Calculated properties

HISS gives a (001)-oriented film of CuNb2 (~9 Å thick) a work function φ of 3.43 eV.
r²SCAN+D3(BJ) predicts that Nb3TeI7 (space group P3m1) has a volume per atom of 32.2 A^3/atom.
As measured, bulk USi3 (Pm-3m) has a band gap of 0 eV (a metal, no gap). DFT-r2SCAN predicts that the (111) surface plane of USi3 (uranium trisilicide) (space group Pm-3m) (11.5-Å-thick slab) has a computed VBM–CBM gap of 0.00 eV.
DFT-PBEsol gives the (001) surface of HoB12 (space group Fm-3m) (3.7 Å film) (remark: doubtful) a DOS within ~0.2 eV of E_F of 0.540 states/eV per atom and a spin polarisation of the electronic states near the Fermi level of -36.79 %.
DFT-PBEsol gives the CuGaZn3(010) surface (space group Cmcm) (17.2-Å-thick slab) a work function φ of 4.26 eV.
optB88-vdW predicts that SrLa4 (space group I4/mmm) has a DOS within ~0.2 eV of E_F of 1.524 states/eV per atom.
mBJ gives a neutral silicon-on-sulfur antisite (Si_S) in N2S2SiV2 (space group P-6m2) (28-atom simulation cell) (remark: doubtful: the moment doesn't fit the electron count, so bands are partly filled on this k-mesh) a total magnetic moment per cell of 0.875 Bohr magnetons and a max. atomic spin moment m_s of 0.247 Bohr magnetons.
DFT-r2SCAN gives titanium replacing hafnium (Ti_Hf) in C4Hf2TaV (space group R-3m) (on 1 of 8 sublattice sites) a DOS within ~0.4 eV of E_F of 0.322 states/eV per atom.